{"compound": "orthorhombic Sb₂S₂ICl", "space_group": "Pmc2₁", "method": "HSE06+D3", "V/N [Å³/atom]": 25.9}
{"compound": "trigonal Li₇Si₂", "space_group": "P3̄m1", "method": "r²SCAN", "highest Γ-point phonon frequency without LO–TO splitting [1/cm]": 419, "min. optical phonon freq. [1/cm]": 110, "RMS phonon frequency [1/cm]": 305}
{"compound": "monoclinic CsAu(IO₃)₄", "space_group": "C2", "method": "r²SCAN", "calculated smallest direct gap [eV]": 2.67, "lab value": "band gap 2.6 eV"}
{"compound": "triclinic Rb₂I₆BrCl", "space_group": "P1", "method": "r²SCAN, of the electrons alone, at long wavelengths", "birefringence Δn": 0.688, "index of refraction": 2.038}
{"compound": "orthorhombic NaSi₂N₃", "space_group": "Cmc2₁", "method": "HSE06", "enthalpy of formation [eV atom⁻¹]": -1.10}
{"compound": "hexagonal BaCuAu", "space_group": "P6₃/mmc", "method": "r²SCAN", "D_calc [g/cm³]": 8.31, "decomposition energy (negative if stable) [meV/atom]": 58, "cohesive energy of the solid [eV atom⁻¹]": 3.59, "density of states at the Fermi energy [per eV per atom]": 0.36}
{"compound": "hexagonal CaCdPb", "space_group": "P6̄2m", "method": "PET-OMAD, quasi-harmonic to first order (on a structure that the potential relaxed and DFT didn't)", "MLIP-predicted CLTE at T = 300 K, averaged over the three axes [ppm/°C]": 17.1, "thermodynamic Grüneisen parameter at 300 K computed with a machine-learned interatomic potential": 1.34, "lattice thermal expansion coefficient (1/a)(da/dT) at 300 K with an ML potential [ppm/°C]": 15.4, "coefficient of thermal expansion in the b direction at 300 K calculated with a machine learning interatomic potential [ppm/°C]": 15.4, "thermal expansion coefficient along the c axis at 300 K from a machine-learned potential [ppm/°C]": 20.4}
{"compound": "CsCl-type TaMo", "method": "r²SCAN", "D_calc [g/cm³]": 13.83, "cohesive energy of the solid [eV atom⁻¹]": 6.99, "density of states at the Fermi energy [per eV per atom]": 0.572}
{"compound": "tetragonal NaLaTa₂O₇", "space_group": "I4̄m2", "method": "r²SCAN, of the electrons alone, at long wavelengths", "index of refraction": 1.940, "birefringence Δn": 0.185}
{"compound": "cubic BaCrH₃", "space_group": "Pm3̄m", "method": "r²SCAN", "net spin moment [μB/atom]": 0.92}
{"compound": "L12 YIn₃", "method": "GGA-PBEsol", "room-temperature resistivity [μΩ-cm]": 12.8, "lab value": "resistivity 8 μΩ cm (single crystal, 295 K, four-wire resistance)"}
{"compound": "Na2TlGaTe4", "space_group": "I-42m", "method": "HSE06", "calculated smallest direct gap [eV]": 0.66}
{"compound": "orthorhombic Y₃BiO₄Cl₄", "space_group": "Pmm2", "method": "r²SCAN+rVV10", "V/N [Å³/atom]": 17.2}
{"compound": "hexagonal Zr₅Si₃P", "space_group": "P6₃/mcm", "method": "r²SCAN", "V/N [Å³/atom]": 18.3}
{"compound": "orthorhombic BaYCuTe₃", "space_group": "Cmcm", "method": "r²SCAN+rVV10", "electron density-of-states effective mass [m_0]": 0.58, "electron effective mass in the lightest direction [m_0]": 0.29, "effective electron mass mn* in the direction of largest mass [m_0]": 0.83, "CB to CB+1 separation ΔE at the CBM k-point [eV]": 0.67, "hole density-of-states effective mass [m_0]": 0.54, "effective hole mass mh* along the direction of smallest mass [m_0]": 0.27}
{"compound": "trigonal BiSb₂", "space_group": "P3̄m1", "method": "r²SCAN+rVV10, for the best-conducting or the mean polarisation", "lowest plasmon energy ħω_p (highest-conductivity or averaged polarization) [eV]": 15.10}